Simulation summary

crystal & space group & theory & bulk modulus B$_{0}$ [GPa] & lab value \\
\hline
triclinic lutetium niobium carbide (Lu$_{6}$Nb$_{3}$C$_{8}$) & P1 & r²SCAN & 146 & - \\
trigonal rhodium germanide (Rh$_{5}$Ge$_{3}$) & P-3m1 & r²SCAN & 157 & - \\
tetragonal intermetallic TcFe$_{2}$Pd$_{5}$ & I4/mmm & r²SCAN & 172 & - \\
monoclinic titanium niobium vanadium sulfide (Ti$_{10}$NbV$_{17}$S$_{48}$) & C2/m & r²SCAN & 55 & - \\
tetragonal bismuth oxide (Bi$_{2}$O$_{3}$) & P-42$_{1}$c & r²SCAN & 35 & bulk modulus = 38 GPa (powder, synchrotron X-ray diffraction in a diamond anvil cell) \\
K2NiF4-type O$_{4}$RuSr$_{2}$ & - & r²SCAN & 147 & - \\
CdIn6SnTe8Se4 & P1 & r²SCAN+rVV10 & 24 & - \\
CsGa3Te4 & Pbam & r²SCAN+rVV10 & 20 & - \\
Co5Ir & R-3m & r²SCAN & 234 & - \\
Zr2AuN & P63/mmc, No. 194 & r²SCAN & 171 & - \\
cubic magnesium iron rhodium phosphide (Mg$_{4}$FeRh$_{6}$P$_{6}$) & Im-3m & r²SCAN & 159 & - \\
orthorhombic CuLiMg$_{2}$Rb$_{2}$Te$_{4}$ & C222 & r²SCAN+rVV10 & 24 & - \\
orthorhombic barium platinum arsenide (BaPtAs$_{2}$) & Cmcm & r²SCAN & 79 & - \\
tetragonal hafnium iron antimonide (Hf$_{5}$FeSb$_{2}$) & I4/mcm & r²SCAN & 120 & - \\
orthorhombic zinc scandium selenide (ZnSc$_{2}$Se$_{4}$) & Pnma & r²SCAN & 64 & - \\
orthorhombic Ag$_{3}$PSe$_{4}$ & Pmn2$_{1}$ & r²SCAN & 42 & - \\
triclinic magnesium platinum aluminum oxide (MgPtAl$_{2}$O$_{6}$) & P-1 & r²SCAN & 218 & - \\
tetragonal intermetallic BaAgAl$_{3}$ & I4mm & r²SCAN & 57 & - \\
La$_8$LuSc$_7$SbAsSe$_{12}$S$_8$Br$_2$ & P1 & r²SCAN & 67 & - \\
cubic osmium titanium silicide (Os$_{2}$TiSi) & Fm-3m & r²SCAN & 299 & - \\
Ra4Nb6O13 & I4mm & r²SCAN & 153 & - \\
Ca3PbSn4O12 & Pm & r²SCAN & 165 & - \\
tetragonal strontium magnesium ruthenium oxide (Sr$_{4}$Mg$_{2}$RuO$_{4}$) & I4/mmm & r²SCAN+rVV10 & 92 & - \\
rhombohedral As$_{3}$CsO$_{12}$Zr$_{2}$ & R-3c & r²SCAN+rVV10 & 87 & - \\